How well do first-principles methods describe Rb4Zr3Se14 (C2/c)?

### Volume
| source | value | notes |
|---|---|---|
| measured | 29.84 Å³/atom | 153 K, diffraction |
| r2SCAN+rVV10 | 30.61 Å³/atom | calculated |